{"formula": "AgScS2", "sg": "Pnma", "xc": "r2SCAN meta-GGA", "shear modulus μ [GPa]": 32, "Young's modulus [GPa]": 82}
{"formula": "HfMnSi", "sg": "P-62m", "xc": "r2SCAN meta-GGA", "crystal density [g/cm^3]": 9.22, "cohesive energy per atom [eV per atom]": 5.50, "density of states at the Fermi energy [per eV per atom]": 0.345}
{"formula": "monoclinic Ba2SrTeO6", "sg": "C2/m", "xc": "r2SCAN+rVV10", "formation energy [eV per atom]": -2.65}
{"formula": "Zr6C5As2", "sg": "P-3m1", "xc": "r2SCAN meta-GGA", "total magnetic moment per atom [Bohr magnetons per atom]": 0.00}
{"formula": "monoclinic KNaLi2Ge12P12", "sg": "Pm", "xc": "r2SCAN+rVV10", "total magnetic moment per atom [Bohr magnetons per atom]": 0.00}
{"formula": "orthorhombic Hf6Zr2Si7S3", "sg": "Cmcm", "xc": "r2SCAN meta-GGA", "shear modulus μ [GPa]": 91, "Young's modulus [GPa]": 223}
{"formula": "monoclinic Li3Ga3SiTe4Se4", "sg": "P2", "xc": "r2SCAN+rVV10", "V/N [Å³/atom]": 26.7}
{"formula": "rhombohedral NaY6Zr2N9", "sg": "R3m", "xc": "r2SCAN meta-GGA", "crystal density [g/cm^3]": 5.62, "cohesive energy per atom [eV per atom]": 6.26}
{"formula": "tetragonal Pb4CdTe5", "sg": "I4/m", "case": "interstitial H atom (H_i)", "xc": "r2SCAN+rVV10", "relaxation volume of one H interstitial [Å^3]": 9.2, "change in total magnetic moment of the cell on adding one H atom [Bohr magnetons]": 0.00}
{"formula": "orthorhombic Na2Li3Fe5O10", "sg": "Pna2_1", "xc": "r2SCAN+U+rVV10", "maximum local moment m_max [Bohr magnetons]": 3.70, "magnetization [T]": 0.00, "energy by which FM order is favored over the best competing order [meV per magnetic atom]": -267}
{"formula": "SrPu2O4", "sg": "Pnma", "xc": "r2SCAN meta-GGA", "formation energy [eV per atom]": -3.28}
{"formula": "tetragonal NaAlS2", "sg": "I-42d", "xc": "r2SCAN meta-GGA", "m*_DOS,e [m_0]": 0.31, "hole density-of-states effective mass [m_0]": 2.42, "minimum CB to CB+1 separation ΔE_min around the CBM [eV]": 0.19, "smallest principal value of the conduction-band effective mass tensor [m_0]": 0.31, "largest principal value of the conduction-band effective mass tensor [m_0]": 0.32, "magnitude of the exchange splitting of the conduction band edge [eV]": 0.00}
{"formula": "Fe3Co", "sg": "P4/mmm", "case": "(112) surface", "xc": "r2SCAN meta-GGA", "surface energy per unit area [J/m²]": 2.78}
{"formula": "orthorhombic HTeO3", "sg": "Pna2_1", "xc": "r2SCAN+D4", "V/N [Å³/atom]": 11.5}
{"formula": "cubic Ba2Sr2As3", "sg": "I2_13", "xc": "r2SCAN meta-GGA", "bulk elastic modulus [GPa]": 36}
{"formula": "rhombohedral Ag3SiO4", "sg": "R3c", "xc": "HSE06 hybrid DFT", "theoretical band gap [eV]": 0.00}
{"formula": "monoclinic ordered CoSe0.375S1.625", "sg": "Pm", "xc": "r2SCAN meta-GGA", "bulk elastic modulus [GPa]": 114}
{"formula": "orthorhombic TiTa2N5", "sg": "Cmcm", "xc": "r2SCAN meta-GGA", "V/N [Å³/atom]": 12.5}
{"formula": "cubic CaNi7Pt56", "sg": "Fm-3m", "case": "(111) surface", "xc": "r2SCAN meta-GGA", "remark": "on the CaNi3Pt12 side of (111), O next to Ca and Pt, H to Pt", "EFS(H2O dissociation, adjacent fragments, r²SCAN) [eV]": -0.78}
{"formula": "Hg2TeSe", "sg": "Pmn21", "xc": "r2SCAN+rVV10", "V/N [Å³/atom]": 29.8}
{"formula": "cubic ordered ZnSe0.75S0.25", "sg": "P-43m", "xc": "HSE06 hybrid DFT", "theoretical Eg^dir [eV]": 2.50, "theoretical E_gap with SO coupling [eV]": 2.38, "crystal density [g/cm^3]": 4.93, "formation energy ΔEcp relative to the most competing phases [meV atom⁻¹]": 8}
{"formula": "Hf3Si4Se", "sg": "I-4m2", "xc": "r2SCAN meta-GGA", "crystal density [g/cm^3]": 8.82, "cohesive energy per atom [eV per atom]": 5.87, "density of states at the Fermi energy [per eV per atom]": 0.269}
{"formula": "orthorhombic LiVO3", "sg": "Pca2_1", "xc": "r2SCAN+U", "theoretical Eg^dir [eV]": 3.53, "measured": "LiVO3 (C2/c): band gap 3.1 eV (powder, 295 K, diffuse reflectance)"}
{"formula": "monoclinic In5Se", "sg": "C2/m", "xc": "r2SCAN meta-GGA", "bulk elastic modulus [GPa]": 33}
{"formula": "monoclinic ordered CoSn0.5Ge0.5", "sg": "P2_1/c", "xc": "r2SCAN meta-GGA", "V/N [Å³/atom]": 14.8}
{"formula": "rhombohedral Na3(OH)Te", "sg": "R3m", "case": "(11-20) surface", "xc": "r2SCAN+rVV10", "surface energy per unit area [J/m²]": 0.34}
{"formula": "rhombohedral NaSr15Ir8Ta8O48", "sg": "R3", "xc": "r2SCAN meta-GGA", "total magnetic moment per atom [Bohr magnetons per atom]": 0.00}
{"formula": "Lu2HfS5", "sg": "C2/m", "xc": "r2SCAN+D4", "total magnetic moment per atom [Bohr magnetons per atom]": 0.00}
{"formula": "triclinic MgMoO4", "sg": "P-1", "case": "(001) surface", "xc": "r2SCAN meta-GGA", "surface energy per unit area [J/m²]": 0.23}
{"formula": "orthorhombic MgZn8P2Se6", "sg": "Imm2", "xc": "DD-RSH-CAM with spin-orbit coupling", "theoretical band gap [eV]": 2.57}
{"formula": "Cd3Sn2TeI4Br4", "sg": "P-3m1", "xc": "r2SCAN+rVV10", "shear modulus μ [GPa]": 10}
{"formula": "Te2SO7", "sg": "Pmn21", "xc": "r2SCAN+rVV10", "crystal density [g/cm^3]": 4.65, "formation energy ΔEcp relative to the most competing phases [meV atom⁻¹]": -45, "cohesive energy per atom [eV per atom]": 4.07, "measured": "density 4.61 g/cm³ (calculated from X-ray cell)"}